Computed values

At the HSE level, CdIn₄P₄Se [No. 160] shows a lowest optical phonon at the zone centre (negative if imaginary) of 34.35 cm⁻¹.

At the rVV10 level, SbScSe₂Te [No. 8] shows a lowest optical phonon at the zone centre (negative if imaginary) of 43.26 cm⁻¹.

At the GGA-PBEsol level, MnAu₅ [No. 189] (at 6 GPa) shows a lowest optical phonon at the zone centre (negative if imaginary) of 58.89 cm⁻¹.

According to GGA-PBEsol, IrRh [No. 187] has a lowest optical phonon at the zone centre (negative if imaginary) of 146.7 cm⁻¹, a resistivity from phonons at 300 K (in the basal plane) of 10.37 μΩ cm, a resistivity from phonons at 300 K (along c) of 7.594 μΩ cm, an electron-phonon coupling constant λ of 0.505 and an electrons' mean free path at 300 K of 5.006 nm.

According to PET-OMat-S (machine-learned potential), InGa4P5 [R3m] has a lowest optical phonon at the zone centre (negative if imaginary) of 46.95 cm⁻¹.

At the HSE level, Na₂LiRhH₆ [No. 164] (-0.8% biaxial strain in the (0001) plane) shows a lowest optical phonon at the zone centre (negative if imaginary) of 134.7 cm⁻¹.

According to HSE, ordered In₀.₅Al₀.₅S [No. 12] has a lowest optical phonon at the zone centre (negative if imaginary) of 48.03 cm⁻¹.

According to rVV10, Sn₂MoSiO₆ [No. 146] has a lowest optical phonon at the zone centre (negative if imaginary) of 103.1 cm⁻¹.

At the PET-MAD-S 1.6 (machine-learned potential) level, 9R-barium ruthenate (+1.6% uniaxial strain along [0001]) shows a lowest optical phonon at the zone centre (negative if imaginary) of 50.85 cm⁻¹.

At the HISS level, YScIn₂N₄ [No. 99] (+2% biaxial strain in the (001) plane, other dimensions held) shows a lowest optical phonon at the zone centre (negative if imaginary) of 99.04 cm⁻¹.

At the GGA-PBEsol level, BeZn4S3Te2 [R3m] shows a lowest optical phonon at the zone centre (negative if imaginary) of 33.05 cm⁻¹.

At the PET-OMat-S (machine-learned potential) level, Ti₄Ru₃Al [No. 47] shows a lowest optical phonon at the zone centre (negative if imaginary) of 95.01 cm⁻¹.

At the r²SCAN level, BeAg₂GeS₄ [No. 82] (+1.12% shear strain between [110] and [001]) shows a lowest optical phonon at the zone centre (negative if imaginary) of 36.81 cm⁻¹, a mean electronic relative permittivity of 6.452 and a long-wavelength refractive index (mean over directions) of 2.540.

At the PET-OMat-S (machine-learned potential) level, Na₂YKI₅Br [No. 1] shows a lowest optical phonon at the zone centre (negative if imaginary) of 30.86 cm⁻¹.

According to r2SCAN+D4, delafossite copper aluminum oxide [No. 166] (+1.6% uniaxial strain along [11-20], other dimensions held) has a lowest optical phonon at the zone centre (negative if imaginary) of 157.9 cm⁻¹, a mean electronic relative permittivity of 5.224 and a long-wavelength refractive index (mean over directions) of 2.286. Measurements on unstrained CuAlO2 (R-3m) find an electronic permittivity of 5.1 (single crystal, in the basal plane, fit to refractive-index dispersion from interference fringes).

At the PET-MAD-S 1.6+D3(BJ) (machine-learned potential) level, LaH₂I [No. 166] (+1.5% shear strain between [11-20] and [1-100]) shows a lowest optical phonon at the zone centre (negative if imaginary) of 34.81 cm⁻¹.